DFT results

r2SCAN+D4 run on 1T-SiTe2 in P-3m1 finished: rigidity modulus = 11 GPa, Young's modulus (Y) = 30 GPa
r2SCAN+rVV10 run on marcasite iron ditelluride finished: mean atomic volume = 21 Å³ per atom; vs lab value: volume = 21.44 Å³/atom (diffraction)
r2SCAN+rVV10 run on tetragonal Ta5Ge3(114) surface in I4/mcm finished: specific surface energy = 2.6 J/m2
rev-vdW-DF2 run on Bi2In2Te5 in P-3m1 finished: density = 7.21 g cm⁻³, E_compound − E_competing phases = 48 meV per atom, electronic density of states at the Fermi level N(EF) = 0.49 per eV per atom
r2SCAN run on cubic Li3Pd in Fm-3m finished: rigidity modulus = 14 GPa, Young's modulus (Y) = 38 GPa
r2SCAN+rVV10 run on monoclinic ScHf3S6 in C2/m finished: mean atomic volume = 20 Å³ per atom
HSE06 with spin-orbit coupling run on GaGe2Sb in I-42d finished: HSE06 direct–fundamental gap difference including SOC = 0.00 eV, decrease in the HSE06 bandgap on including SOC = 0.14 eV
r2SCAN run on tetragonal HfSiAs in P4/nmm finished: calculated bandgap energy = 0.0 eV
r2SCAN run on LuAgSn in P-62m finished: magnetic moment = 0.0 μB/atom
r2SCAN+U+rVV10 run on monoclinic CoAlO3 in P2_1/m finished: magnetic moment = 0.0 μB/atom
r2SCAN+rVV10 run on trigonal CaAg2Te2(10-12) surface in P-3m1 finished: specific surface energy = 0.5 J/m2
r2SCAN run on tetragonal Nb4CrSi3(321) surface in I4/mcm finished: Ead (intact H2O, r2SCAN) = -0.99 eV
r2SCAN run on Hf3CoGe3 in C2/m finished: magnetic moment = 0.0 μB/atom
HSE06 run on hexagonal Ra5V3O12F in P6_3/m finished: calculated direct gap Eg^dir = 5.65 eV
HSE06 run on orthorhombic ordered GeTe0.25Se0.75 in Pmn2_1 finished: calculated bandgap energy = 0.9 eV
r2SCAN run on CdNiAlO4 in C2/c finished: E_f = -1.9 eV atom⁻¹
r2SCAN run on Ba4AgAuO6 in Cmcm finished: clamped-ion permittivity ε∞ computed with the r2SCAN functional = 4.96
r2SCAN run on AgCd2AlS4 in I-42m finished: E_f = -0.9 eV atom⁻¹
r2SCAN+U run on 3R-silver ferrite finished: magnetic moment = 0.0 μB/atom
r2SCAN+rVV10 run on tetragonal CuPS3 in P4_2/mnm finished: bulk modulus B0 = 34 GPa
r2SCAN run on monoclinic Bi2O2(SO4) in C2/c finished: magnetic moment = 0.0 μB/atom
r2SCAN+U run on olivine manganese(III) phosphate, Vac_Mn^0 finished: change in net magnetic moment per vacancy = -7 Bohr magnetons
HSE06 run on trigonal ScCrTeO6 in P-31c finished: calculated bandgap energy = 4.1 eV
HSE06 run on Na2UTe2O10 in C2/m finished: calculated bandgap energy = 4.0 eV